First-principles data

We ran PBEsol on L12 CrPt3 (space group Pm-3m) and found that its magnetic moment per atom is 0.67 μB/atom. Measurements on CrPt3 (Pm-3m) find a net moment of 0.63 μB/atom (from the magnetisation, on an annealed alloy).
When MnNi2Zn (space group Fm-3m, No. 225) is calculated with PBEsol, the magnetic moment per atom is 1.07 μB/atom.
When a (010)-oriented surface of GdF3 (gadolinium fluoride) (space group Pnma, No. 62) (10.4 Å film) is calculated with PBEsol, the magnetic moment per atom is 1.75 μB/atom.
We ran mBEEF on a (11-20)-oriented surface of Ir2CoAl (space group P3m1, No. 156) (8.1 Å film) and found that its magnetic moment per atom is 0.41 μB/atom.